1. CdI2-type magnesium iodide: revTPSS (remark: it relaxed far from the starting structure) lattice parameter a 4.179 Å, unit-cell parameter c 8.695 Å [measured: a = 4.14, c = 6.9 Å (CdI2 type)]
2. Li2EuGeS4 (I-42m): LDA lattice parameter a 6.410 Å, unit-cell parameter c 7.354 Å [measured: a = 6.545, c = 7.696 Å]
3. YCu2 (Imma): HSEsol lattice parameter a 4.408 Å, b-axis length 6.724 Å, unit-cell parameter c 7.075 Å [measured: a = 4.308, b = 6.891, c = 7.303 Å (diffraction, on the paper's own axes)]
4. RbY(TeO3)2 (Pnma): vdW-DF2 lattice parameter a 14.064 Å, b-axis length 6.199 Å, unit-cell parameter c 8.940 Å [measured: a = 13.728, b = 6.041, c = 8.632 Å (298 K, diffraction, on the paper's own axes)]
5. ZrSe3 (zirconium triselenide) (P2_1/m): PBE0 lattice parameter a 5.479 Å, b-axis length 3.761 Å, unit-cell parameter c 10.085 Å, lattice angle β 97.25 deg [measured: a = 5.415, b = 3.753, c = 9.473 Å (295 K, powder X-ray diffraction, on the paper's own axes)]
6. 6H-perovskite Ba3MgSb2O9: r²SCAN+rVV10 lattice parameter a 5.833 Å, unit-cell parameter c 14.401 Å [measured: a = 5.844, c = 14.409 Å (diffraction)]
7. TlGaTe2 (thallium gallium telluride) (I4/mcm): PBE+D3 lattice parameter a 8.387 Å, unit-cell parameter c 6.815 Å [measured: a = 8.429 Å]
8. NbFeSb (niobium iron antimonide) (F-43m): r²SCAN+D3 lattice parameter a 5.897 Å [measured: a = 5.95 Å (half-Heusler)]